NbIrCuAl (F-43m, cubic) by PET-OMAD-S (machine-learned potential) -> V/N 14.5 Å^3/atom
C12H10Cl2ZnN2O4 (P-1, triclinic) by LDA (remark: doubtful: it includes the strain energy of another functional's geometry) -> E_form -0.49 eV per atom
LaPt3 (Pm-3m, cubic) by PET-OMat-S (machine-learned potential) -> G_Hill 43.66 GPa, Young's modulus (Voigt–Reuss–Hill average) 118.1 GPa, elastic stiffness constant C11 186.3 GPa, elastic stiffness constant C12 107.5 GPa, elastic stiffness constant C44 46.75 GPa, Poisson's ratio from the Hill-averaged bulk and shear moduli 0.353
Cr2ZrTi2CN4 (Imm2, orthorhombic) by PBEsol -> density of electronic states g(E) within roughly 0.2 eV on either side of the Fermi level 0.521 states/eV per atom, spin polarisation near the Fermi level 28.95 %, largest atomic spin magnetic moment 2.196 μ_B
L10 PdFe by GAM (remark: not the ground state) -> V/N 14.6 Å^3/atom
Nd2CuO4 (I4/mmm, tetragonal), under 1.5 GPa pressure by PBEsol -> a-axis lattice constant 3.886 Å, lattice parameter c 11.69 Å, calculated density 7.827 g cm⁻³, nearest-neighbor distance averaged over all atoms 2.143 Å, shortest O nearest-neighbour distance 1.943 Å, maximum distance from O to its first-shell neighbors 2.293 Å; vs measured: Nd2CuO4 (I4/mmm) at ambient pressure: a = 3.943, c = 12.155 Å (X-ray powder diffraction); Nd2CuO4 (tetragonal, I4/mmm) at ambient pressure: density = 7.3 g/cm³
Cu2GaAlS4 (I-4, tetragonal), under uniaxial strain of +3% in the [110] direction by HSE06 -> lattice parameter c 10.29 Å, calculated density 3.849 g cm⁻³, nearest-neighbor distance averaged over all atoms 2.285 Å, shortest S nearest-neighbour distance 2.261 Å, maximum distance from S to its first-shell neighbors 2.357 Å, average lateral strain -1.025 %
B4As3P (P-43m, cubic) by r²SCAN -> G_Hill 145.1 GPa, Young's modulus (Voigt–Reuss–Hill average) 328.7 GPa, elastic stiffness constant C11 306.9 GPa, elastic stiffness constant C12 70.23 GPa, elastic stiffness constant C44 166.3 GPa
SeO2 (P42/mbc), +2.25% shear strain between [110] and [001] by B3LYP -> computed minimum direct energy gap 5.628 eV, median energy of optical transitions 8.948 eV
alpha-oxygen (O), under uniaxial strain of +1% in the [010] direction by LDA -> largest atomic spin magnetic moment 1.000 μ_B
SrAuCuGe2 (I-4m2, tetragonal) by LAK (remark: doubtful: it includes the strain energy of another functional's geometry) -> E_form -0.37 eV per atom
Co2Nb3Ge4 (C2/m, monoclinic) by PBEsol+DMFT -> max. long-lived d moment (PM state) 0.283 μ_B, maximum instantaneous local moment of a d shell 1.768 μ_B, quasiparticle mass renormalisation 1.374